Au₂SnO₄ (space group C2/c) | r²SCAN+rVV10 | calculated band gap Eg: 0.0 eV
NaZnBi₆ (space group R3m) | r²SCAN+rVV10 | volumetric mass density: 8.64 g/cm^3 | decomposition energy ΔEd (compound minus competing phases): 31 meV/atom | cohesive energy per atom: 2.33 eV/atom | total DOS at the Fermi energy: 0.12 per eV per atom
Al₂W₃N₆ (space group P6₃/mcm) | r2SCAN | formation energy from the elements: -1.0 eV/atom
Bi₂MoO₆ (space group Cmce) | r2SCAN | calculated band gap Eg: 0.5 eV [measured: Bi2MoO6 (orthorhombic gamma phase (Aurivillius), Pca21): band gap = 2.73 eV (powder, UV-Vis diffuse reflectance)]
Mo₉Si (space group P-1) | r2SCAN | mean atomic volume: 15 Å3/atom
Sc3HfFePd3Sb4 (space group R3m) | r²SCAN+rVV10 | volumetric mass density: 7.91 g/cm^3 | decomposition energy ΔEd (compound minus competing phases): 46 meV/atom | cohesive energy per atom: 4.98 eV/atom | total DOS at the Fermi energy: 0.15 per eV per atom
SnMoN₂ (space group Aem2) | r²SCAN+rVV10 | net magnetization: 0.0 μB/atom
CoPt2Te4 (space group P-3m1) | r²SCAN+rVV10 | volumetric mass density: 9.82 g/cm^3 | decomposition energy ΔEd (compound minus competing phases): 51 meV/atom | cohesive energy per atom: 4.21 eV/atom | total DOS at the Fermi energy: 0.32 per eV per atom
ScMnAl₂Si₂ (space group P6₃/mmc) | r2SCAN | formation energy from the elements: -0.5 eV/atom
YSc₃O₆ (space group P2₁/m) | r2SCAN | formation energy from the elements: -3.8 eV/atom
Ti₂VMoTe₅ (space group P2₁/m) | r²SCAN+rVV10 | volumetric mass density: 6.61 g/cm^3 | decomposition energy ΔEd (compound minus competing phases): 77 meV/atom | cohesive energy per atom: 4.32 eV/atom | total DOS at the Fermi energy: 0.38 per eV per atom
Ba4Mo2TcO12 (space group R-3m) | r²SCAN+U | spin-spiral stabilization energy relative to the most stable collinear configuration: 0.9 meV per magnetic atom | spin-spiral period: 18 Å | canting angle from collinear alignment of the spin spiral's closest spins that rotate relative to each other: 60 ° | spin rotation per unit length along the spiral propagation direction: 205 ° per nm